DFT results

Within HSE06+D3(BJ), W$_3$NbSe$_7$Te [P3m1] is found to have a volume per atom of 19.7 Å^3/atom.

IrNi$_7$Ta$_4$ [C2/m] was studied in r2SCAN+rVV10, where its volume per atom equals 13.0 Å^3/atom.

Within r2SCAN meta-GGA, Zn$_2$MgSe$_2$Te [P3m1] is found to have a volume per atom of 25.9 Å^3/atom.

AgSc$_5$Se$_8$ [F$\bar{4}$3m] was studied in HSE06 hybrid DFT, where its volume per atom equals 25.4 Å^3/atom.

Within HSE06 hybrid DFT, ScIr2CuB2 [Cmmm] is found to have a volume per atom of 12.4 Å^3/atom.

Ge3Si5 [I-42m] was studied in HSE06 hybrid DFT, where its volume per atom equals 21.1 Å^3/atom.

MoTi$_2$C [C2/m] was studied in DFT (PBEsol), where its volume per atom equals 12.9 Å^3/atom.

Within DFT (PBEsol), TiTaSi [I4/mmm] is found to have a volume per atom of 15.3 Å^3/atom.

Within SG4, the calcium yttrium copper germanide CaYCu2Ge2 [P-3m1, trigonal] is found to have a volume per atom of 19.0 Å^3/atom.

HfPt8 [I4/mmm] was studied in GFN1-xTB (tight binding), where its volume per atom equals 18.1 Å^3/atom.

CdKSbCl$_6$ [P312] ((0001) in-plane biaxial strain of -2%) was studied in HSE06 hybrid DFT, where its volume per atom equals 31.5 Å^3/atom.

ordered Sn$_{0.5}$Si$_{0.5}$O$_2$ [P6$_3$] was studied in r2SCAN meta-GGA, where its volume per atom equals 19.2 Å^3/atom.

Within AM05, ZnInMgSr [R3m] is found to have a volume per atom of 27.1 Å^3/atom.

Within DFT (PBEsol), ordered AlAs$_{0.2}$Sb$_{0.8}$ [R3m] (at 6 GPa) is found to have a volume per atom of 25.5 Å^3/atom.

ZnSn$_2$PbSe$_3$S [Cm] was studied in r2SCAN+rVV10+SOC, where its volume per atom equals 27.2 Å^3/atom.

Within MEAM (force field), Rh [P63/mmc] (-1% biaxial strain in the (0001) plane) is found to have a volume per atom of 13.5 Å^3/atom. Experimentally, unstrained Rh (Fm-3m) has a volume of 13.75 Å³/atom (diffraction).

ZrLaNO$_2$ [I2$_1$2$_1$2$_1$] was studied in SevenNet-0 (machine-learned potential), where its volume per atom equals 14.5 Å^3/atom.

RhAlW$_2$ [Pmm2] was studied in DFT-LDA, where its volume per atom equals 14.5 Å^3/atom.

Within r2SCAN meta-GGA, scheelite-type lutetium vanadate ((110) in-plane biaxial strain of -1.2%) is found to have a volume per atom of 11.2 Å^3/atom. Experiment gives unstrained LuVO4 (I41/amd) a volume of 12.80 Å³/atom (298 K, diffraction).

AlGa$_2$NP$_2$ [Imm2] (at 8 GPa) was studied in r2SCAN meta-GGA, where its volume per atom equals 15.7 Å^3/atom.

Within r2SCAN meta-GGA, SnHgYb [P6$_3$mc] is found to have a volume per atom of 25.7 Å^3/atom.

Within DFT (PBEsol), Si$_3$Se$_4$ [Pbam] (uniaxial [010] strain of -1.6%) is found to have a volume per atom of 20.2 Å^3/atom.

Sc$_2$O$_3$ (scandium sesquioxide) [C2/m] was studied in rigid-ion Morse (force field), where its volume per atom equals 12.2 Å^3/atom. Measurements on Sc2O3 (Ia-3) find a volume of 11.92 Å³/atom (diffraction).

BiLaBa$_2$O$_6$ [C2/m] (uniaxial [010] strain of -1.5%) was studied in HSE12, where its volume per atom equals 16.7 Å^3/atom.